{"compound": "In2Al2AsSb3", "space_group": "Pmm2", "method": "MACE-MPA-0 (machine-learned potential)", "energy of formation [eV per atom]": -0.18}
{"compound": "PtNiSi2 (platinum nickel silicide)", "space_group": "Pmc21", "system": "(010) facet, slab thickness = 11.7 Å", "method": "DFT (PBE)", "mean distance to the nearest neighbour [Å]": 2.336, "distance between the film's outermost nuclei [Å]": 10.42, "shortest distance between two atoms [Å]": 2.286}
{"compound": "TiSiGe", "space_group": "P2/c", "method": "DFT (PBEsol)", "energy of formation [eV per atom]": -0.58}
{"compound": "(110)-oriented intermetallic Fe2CoPd surface", "space_group": "P4/mmm", "system": "slab thickness = 7.8 Å", "method": "DFT (r2SCAN)", "density of states within about 0.2 eV of the Fermi level [states/eV per atom]": 0.633, "spin polarisation near the Fermi level [%]": -57.18, "largest spin moment on one atom [μB]": 3.192}
{"compound": "WSSe", "system": "sheet", "method": "DFT (r2SCAN)", "remark": "doubtful", "ionization potential [eV]": 5.98}
{"compound": "InAlO3", "space_group": "Imma", "method": "DFT (PBEsol)", "volume [Å³ per atom]": 10.1}
{"compound": "ordered CoGe0.25Si0.75", "space_group": "R3", "system": "Cu_Co (next to 6 Co, 1 Ge and 6 Si), 1 out of 16", "method": "optB88-vdW", "theoretical gap between filled and empty levels [eV]": 0.000}
{"compound": "(11-20)-oriented intermetallic MnCo surface", "space_group": "P-6m2", "system": "slab thickness = 8.5 Å", "method": "PET-OMat-S (machine-learned potential)", "surface energy [J/m²]": 2.77}
{"compound": "intermetallic Sr2Pd2In", "space_group": "P-1", "system": "Sn_In, 1 out of 6", "method": "DFT (PBEsol)", "density of states within about 0.4 eV of the Fermi level [states/eV per atom]": 0.468}
{"compound": "rock-salt AgBr", "space_group": "Fm-3m", "system": "(001) surface, 8.8 Å film", "method": "DFT (r2SCAN)", "remark": "doubtful: it includes the strain energy of another functional's geometry", "surface energy [J/m²]": 0.22}
{"compound": "Bi2Sb4Se6Te3", "space_group": "C2/m", "system": "sheet, 1 layer", "method": "r²SCAN+D4", "electron affinity [eV]": 4.57}
{"compound": "BiSbSeTe2", "system": "Zn_Bi in a sheet, 1 out of 4", "method": "DFT (PBE)", "lattice constant a [Å]": 4.267, "lattice constant b [Å]": 7.364, "height between the outermost atoms [Å]": 7.277, "mean distance from the doped site to its 6 nearest neighbours [Å]": 3.069, "change in area per atom [%]": -1.328}
{"compound": "Al6Ga2PAs7", "space_group": "Cm", "method": "GFN1-xTB (tight binding)", "bulk modulus [GPa]": 65}
{"compound": "Ga5AlP4As2", "space_group": "P3m1", "system": "Pb_Ga (site 3 of 5), 1 out of 15", "method": "PET-MAD-S 1.6 (machine-learned potential)", "substitution energy [eV]": 1.58}
{"compound": "WMo", "space_group": "P21/m", "system": "(001) surface, 20.7 Å film", "method": "AM05", "work function [eV]": 3.70}
{"compound": "dyscrasite (Ag3Sb)", "space_group": "Pmm2", "system": "Zn_Ag (site 3 of 3), with 4.17% zinc", "method": "DFT (r2SCAN)", "lattice constant a [Å]": 3.287, "lattice constant b [Å]": 4.651, "lattice constant c [Å]": 5.146, "mean distance from the doped site to its 12 nearest neighbours [Å]": 3.002, "change in volume per atom [%]": -0.119}
{"compound": "ScInO3 (scandium indium oxide)", "space_group": "R3c", "system": "neutral V_O, 40-atom simulation cell, with respect to the elemental phases", "method": "DFT (PBEsol)", "defect formation energy [eV]": 4.51}
{"compound": "Al4HfZrC5", "space_group": "R3m", "method": "SevenNet-l3i5 (machine-learned potential)", "elastic constant C44 [GPa]": 117.4, "Poisson's ratio (Hill average)": 0.213}
{"compound": "B20 chromium monosilicide", "system": "neutral V_Cr, cell size N_atoms = 32", "method": "PW91", "density of states within about 0.4 eV of the Fermi level [states/eV per atom]": 0.912}
{"compound": "lithium cuprate", "space_group": "Immm", "expt.": "ordered moment 0.963 μB (orthorhombic Immm, single crystal, for Cu, 2 K, single-crystal neutron diffraction)", "method": "hybrid DFT (HSE06)", "theoretical gap between filled and empty levels [eV]": 2.897, "largest spin moment on one atom [μB]": 0.667}
{"compound": "TiSiC2", "space_group": "P3m1", "method": "DFT (PBEsol)", "lattice constant a [Å]": 3.241, "lattice constant c [Å]": 5.057, "density [g/cm³]": 3.609, "mean distance to the nearest neighbour [Å]": 1.913, "shortest distance between two atoms [Å]": 1.881}
{"compound": "SnGeSi", "space_group": "C2/m", "method": "DFT (PBEsol)", "lattice constant a [Å]": 13.72, "lattice constant b [Å]": 4.135, "lattice constant c [Å]": 5.899, "density [g/cm³]": 4.804, "mean distance to the nearest neighbour [Å]": 2.470, "β of the conventional cell [°]": 115.0}
{"compound": "Pt2Mo-type VNi2", "space_group": "Immm", "system": "(010) surface, 7.0 Å film", "method": "PET-OMat-S (machine-learned potential)", "surface energy [J/m²]": 2.81}
{"compound": "Ti2NbTa2C5 (titanium niobium tantalum carbide)", "space_group": "Cm", "system": "neutral Ti_Ta (site 1 of 2), cell size N_atoms = 30", "method": "DFT (r2SCAN)", "density of states within about 0.4 eV of the Fermi level [states/eV per atom]": 0.293}
{"compound": "CdTeMoO6", "space_group": "P-421m", "system": "two-dimensional structure, 2-layer", "method": "PBE+D3(BJ)", "ionization potential [eV]": 8.04}
{"compound": "ordered GaTe0.5Se0.5", "space_group": "P3m1", "system": "two-dimensional structure, 1-layer", "method": "PBE+D3", "remark": "doubtful", "electron affinity [eV]": 4.18}
{"compound": "Pt2Ge3", "space_group": "Pnma", "method": "DFT (PBEsol)", "energy of formation [eV per atom]": -0.45}
{"compound": "(11-20)-oriented bismuth antimonide surface", "space_group": "R3m", "system": "slab thickness = 4.4 Å", "method": "DFT (PBEsol)", "electron affinity [eV]": 4.13}
{"compound": "LaYAl2O6 (lanthanum yttrium aluminum oxide)", "space_group": "R32", "system": "Si_Al, 1 out of 8", "method": "DFT (PBEsol)", "lattice constant a [Å]": 5.282, "lattice constant c [Å]": 12.88, "mean distance from the doped site to its 6 nearest neighbours [Å]": 1.800, "change in volume per atom [%]": -0.832}
{"compound": "hexagonal-diamond Ge", "space_group": "P63/mmc", "system": "(10-10) surface, 6.9 Å film, hydrogen-capped", "method": "rSCAN", "electron affinity [eV]": 3.50}
{"compound": "(010)-oriented GaAl3As3Sb surface", "space_group": "Cm", "system": "slab thickness = 4.1 Å", "method": "PBE0@PBE", "electron affinity [eV]": 3.13}
{"compound": "(10-10)-oriented wurtzite indium arsenide surface", "space_group": "P63mc", "system": "slab thickness = 14.9 Å", "expt.": "InAs (F-43m): ionisation energy 5.31 eV (photothreshold)", "method": "LAK", "ionization potential [eV]": 5.13}